DFT results

With DFT-r2SCAN, we obtain for GaBAs2 (R3m) (ε_[0001] = -1.5%, uniaxial) a calculated smallest direct gap of 0.579 eV. With DFT-PBEsol, we obtain for LuTlSe2 (R-3m) a calculated smallest direct gap of 1.586 eV. Calculations on SrMg2As2 (P-3m1) (in the unit cell of CaMg2As2) with HSEsol yield a calculated smallest direct gap of 2.597 eV. With non-SCC DFTB (tight binding), we obtain for BN (F-43m) (ε_[110] = -1%, uniaxial) a calculated smallest direct gap of 8.757 eV. Experimentally, BN (hexagonal (layered), P63/mmc) has a smallest direct gap of 6.42 eV (film, 300 K, photocurrent excitation spectroscopy). With PBE0@PBE, we obtain for PbF2 (Fm-3m) (at 20 GPa) a calculated smallest direct gap of 6.329 eV. As measured, PbF2 (Fm-3m) at ambient pressure has a band gap of 5.84 eV (298 K, reflectance). Calculations on MgLi2O2 (P-3m1) with GW (G₀W₀@PBE) yield a calculated smallest direct gap of 7.730 eV. Calculations on ZnSiN2 (P3m1) with GW (G₀W₀@PBE) yield a calculated smallest direct gap of 1.973 eV. With GW (G₀W₀@PBEsol), we obtain for ScInN2 (P-4m2) (+2.4% uniaxial strain along [001], other dimensions held) a calculated smallest direct gap of 2.636 eV. With DFT (LDA), we obtain for B20 FeSi (remark: doubtful: the gap is so narrow that the bands may be crossed or inverted) a calculated smallest direct gap of 0.146 eV. Measurements on it find a smallest direct gap of 0.08 eV (single crystal, 4.2 K, infrared reflectivity and THz spectroscopy). With WC, we obtain for zinc blende BAs a calculated smallest direct gap of 3.262 eV. In experiments on it, the smallest direct gap is 4.12 eV (298 K, ellipsometry). Calculations on B1 SrS with PBE0 yield a calculated smallest direct gap of 4.613 eV. Experimentally, SrS (Fm-3m) has a smallest direct gap of 4.83 eV (NaCl structure, 2 K, at X). With GW (G₀W₀@PBEsol), we obtain for 2H-SiC (P63mc) (at 6 GPa) a calculated smallest direct gap of 5.043 eV. Experimentally, SiC (3C, F-43m) at ambient pressure has a smallest direct gap of 6.0 eV (298 K). With HSE06@PBE, we obtain for rock salt BaO (3 GPa) a calculated smallest direct gap of 3.188 eV. When BaO (NaCl type, Fm-3m) at ambient pressure is measured, the smallest direct gap is 3.98 eV (single crystal, 2 K, direct gap at X point). Calculations on B1 NaBr ((110)-plane biaxial strain: -1%) with GW (G₀W₀@PBE) yield a calculated smallest direct gap of 6.622 eV. When unstrained NaBr (NaCl structure, Fm-3m) is measured, the band gap is 7.5 eV. Calculations on LiGaSi (F-43m) with DFT-HSE06 yield a calculated smallest direct gap of 1.832 eV. Calculations on BeZnSeTe (P3m1) ((0001)-plane biaxial strain: +0.75%) with HSE06@PBE yield a calculated smallest direct gap of 2.157 eV.